Measurements on unstrained WN (P-6m2) find a volume of 10.23 Å³/atom (diffraction). We ran DFT-PBEsol on WN (tungsten mononitride) (#194) (+1.5% equibiaxial strain in (0001)) and found that its volume is 10.2 Å³ per atom.

When SnSi6C7 (#119) (+2% equibiaxial strain in (001)) is calculated with PET-OMat-S (machine-learned potential), the volume is 11.5 Å³ per atom.

When HfSSe (#156) (+3% equibiaxial strain in (0001)) is calculated with DFT (LDA), the volume is 23.1 Å³ per atom.

We ran DFT-PBE on Co3Pd (#187) and found that its volume is 12.2 Å³ per atom.

When Cs2TlGaF6 (#225) is calculated with PET-OMAD-S (machine-learned potential), the volume is 19.0 Å³ per atom.

We ran DFT-PBE on Li4PbSe2I2 (#123) (+3.6% [100] uniaxial strain) and found that its volume is 28.7 Å³ per atom.

When TiCo2Ni (#123) (-0.8% equibiaxial strain in (100)) is calculated with DFT-PBEsol, the volume is 11.1 Å³ per atom.

When Ga2AlP3 (#156) (+2.4% equibiaxial strain in (0001)) is calculated with DFT-PBEsol, the volume is 21.0 Å³ per atom.